DFT results

When tetragonal Co8 Fe2 Nb1 W1 (P-4m2) is calculated with N12, the net magnetic moment is 0.87 μB/atom.
We ran r2SCAN on CsCr5Se8 (C2/m) (at 0.5 GPa) and found that its net magnetic moment is 1.07 μB/atom.
When tetragonal Fe1 Ge2 Mn1 (P4/mmm) (-2.25% biaxial strain parallel to (100)) is calculated with PBEsol, the net magnetic moment is 0.16 μB/atom.
When monoclinic Co1 Fe2 Mn3 (P2/m) (pressure: 12 GPa) is calculated with HSE12s, the net magnetic moment is 0.00 μB/atom.
When orthorhombic Co5 Mn2 Si1 (Pbam) is calculated with vdW-DF2 (remark: doubtful: the result may owe much to the strain of another method's geometry), the net magnetic moment is 1.32 μB/atom.
When monoclinic Cr$_{5}$Te$_{8}$ is calculated with PBEsol, the net magnetic moment is 1.10 μB/atom. Experiment gives CrTe1.6 (alloy, C2/m) a saturation moment per atom of 0.9231 μB (saturation magnetization).
When NiMoO3 (R-3) is calculated with PBEsol, the net magnetic moment is 0.21 μB/atom.
We ran HSE06 on hexagonal Fe6 Mn1 Pt1 (P-6m2) and found that its net magnetic moment is 2.84 μB/atom.